First-principles data

Crystal & Symmetry & System & Method & Remark & Result & measured \\
\hline
HfSiC$_2$ & R3m, #160 & uniaxial strain ε = +1% along [0001] & r2SCAN & - & mean transverse strain -0.244 % & - \\
HgRb$_2$O$_2$ & I4/mmm, #139 & - & r2SCAN & - & volume 24 Å³/atom & volume 24.20 Å³/atom (diffraction) \\
Cu & Fm-3m & +1.5% biaxial strain in the (001) plane & r2SCAN & - & volume 12 Å³/atom & unstrained Cu (Fm-3m): volume 11.81 Å³/atom (diffraction) \\
K2S & Fm-3m & at 6 GPa & GW (G0W0 from PBE) & - & calculated band gap 4.7 eV & - \\
AlGaInP$_3$ & P3m1, #156 & uniaxial strain ε = +0.8% along [0001] & PBE & - & mean electron mass 0.12 m_e & - \\
ZrSiC$_2$ & R3m, #160 & - & SevenNet-l3i5 (machine-learned potential) & - & volume 14 Å³/atom & - \\
Al$_2$In$_2$P$_3$As & P3m1, #156 & - & PBEsol & without LO-TO splitting & top optical phonon 428 cm-1 & - \\
α-elemental tin & Fd-3m, #227 & biaxially strained by +1.6% in the (110) plane & r2SCAN+SOC & - & density of states within about 0.2 eV of the Fermi level 0.051 states/eV per atom & - \\
In$_2$Au & Fm-3m, #225 & - & r2SCAN & - & phonon-limited resistivity at 300 K 8 μΩ cm & resistivity 6.3 μΩ cm (273 K) \\
lanthanum monosulphide & P6$_3$/mmc, #194 & - & PBEsol & - & calculated band gap 0.0 eV & LaS (Fm-3m): band gap 0 eV (a metal, no gap) \\
Hf2Pd & I4/mmm & -0.5% biaxial strain in the (001) plane & PBEsol & - & density of states within about 0.2 eV of the Fermi level 0.610 states/eV per atom; mean Fermi velocity 4.719 10⁵ m/s; Drude plasma energy (mean over directions) 4.718 eV; Drude plasma energy (in the basal plane) 4.765 eV; Drude plasma energy (along c) 4.625 eV; resistivity times mean free path, ρλ (mean over directions) 12.11 10⁻¹⁶ Ω m² & - \\
TaNbN2 & P-3m1 & - & AM05 & - & calculated band gap 0.0 eV & - \\
gallium monophosphide & - & - & PBEsol & - & bulk modulus 85 GPa & bulk modulus 88 GPa (zincblende) \\
columbium & - & - & rSCAN & - & density of states within about 0.4 eV of the Fermi level 1.289 states/eV per atom & - \\
K3Li & Fm-3m & - & WC & - & density of states within about 0.4 eV of the Fermi level 0.683 states/eV per atom & - \\
W$_2$TiTa & P4/mmm, #123 & - & PBEsol & - & volume 16 Å³/atom & - \\
SnSr$_3$Te$_4$ & Pm-3m, #221 & - & LDA & - & calculated band gap 0.6 eV & - \\
omega-phase zirconium & - & - & PBEsol & - & density of states within about 0.2 eV of the Fermi level 0.965 states/eV per atom; mean Fermi velocity 3.379 10⁵ m/s; shear modulus (Hill average) 45.57 GPa; Young's modulus (Hill average) 119.0 GPa; elastic constant C11 175.3 GPa; elastic constant C12 78.79 GPa & shear modulus 45.1 GPa (ultrasonic interferometry at 6.9-10.9 GPa), Young's modulus 118.3 GPa (ultrasonic velocities) \\
Al$_2$AsP & P3m1, #156 & - & PBEsol & - & density 3.065 g/cm³; mean distance to the nearest neighbour 2.395 Å; lattice constant a 3.934 Å; lattice constant c 6.464 Å; mean distance from the As site to its 4 nearest neighbours 2.440 Å & - \\
TiTa$_3$C$_2$ & P3m1, #156 & - & r2SCAN & - & volume 14 Å³/atom & - \\
Mo$_2$Ti$_2$CN & I-4m2, #119 & - & MACE-MPA-0 (machine-learned potential) & - & elastic constant C44 88.29 GPa; Poisson's ratio (Hill average) 0.278; longitudinal speed of sound in a polycrystal 6.430 km/s; transverse speed of sound in a polycrystal 3.564 km/s; elastic Debye temperature 501.9 K & - \\
GeSi3 & P3m1 & - & Tersoff (force field) & - & volume 21 Å³/atom & - \\
platinum & - & uniaxial strain ε = +4.5% along [110] & PBEsol & doubtful & phonon-limited resistivity at 300 K 8 μΩ cm & unstrained Pt (cubic, Fm-3m): resistivity 10.5 μΩ cm (293 K) \\
SnGeO$_4$ & I-4m2, #119 & biaxially strained by -1.5% in the (100) plane & PBEsol & - & lattice constant c 9.559 Å; density 5.927 g/cm³; mean distance to the nearest neighbour 1.911 Å; shortest distance from Ge to its first shell of neighbours 1.848 Å; longest distance from Ge to its first shell of neighbours 1.983 Å; strain normal to the (100) plane 1.057 % & - \\
chalcopyrite CdSnAs2 & I-42d & - & PBEsol & - & lowest optical phonon at the zone centre (negative if imaginary) 38.95 cm⁻¹ & - \\
AlBAs2 & P-4m2 & +0.5% uniaxial strain along [100] & PBEsol & - & lattice constant c 5.414 Å; density 4.306 g/cm³; mean distance to the nearest neighbour 2.217 Å; shortest distance from Al to its first shell of neighbours 2.404 Å; longest distance from Al to its first shell of neighbours 2.407 Å; mean transverse strain -0.090 % & - \\
delta-HAlO$_2$ & Pmn2$_1$, #31 & biaxially strained by -1.5% in the (001) plane & HSE06 & - & calculated band gap 8.3 eV & - \\
AlGaInN$_3$ & P3m1, #156 & biaxially strained by -1.6% in the (0001) plane & PBEsol & - & strain normal to the (0001) plane 0.791 % & - \\
Bi$_2$YO$_4$Cl & P4/mmm, #123 & - & PBEsol & doubtful & lattice thermal conductivity along the c axis at 300 K 1.238 W/(m K) & - \\
TlNaO$_2$ & R-3m, #166 & - & PBEsol & - & lattice constant a 3.368 Å; lattice constant c 16.48 Å; density 7.983 g/cm³; mean distance to the nearest neighbour 2.344 Å; shortest distance from O to its first shell of neighbours 2.306 Å; longest distance from O to its first shell of neighbours 2.460 Å & a = 3.35, c = 16.52 Å (α-NaFeO2 type) \\
Li2O & Fm-3m & - & LDA & - & lowest optical phonon at the zone centre (negative if imaginary) 477.6 cm⁻¹ & - \\
AlB2-type niobium diboride & - & - & PBEsol & - & lattice constant a 3.094 Å; lattice constant c 3.292 Å; density 6.967 g/cm³; mean distance to the nearest neighbour 2.001 Å; shortest distance from Nb to its first shell of neighbours 2.429 Å; longest distance from Nb to its first shell of neighbours 2.429 Å & a = 3.089, c = 3.303 Å (ε, hexagonal), density 7000 kg/m³ (hexagonal) \\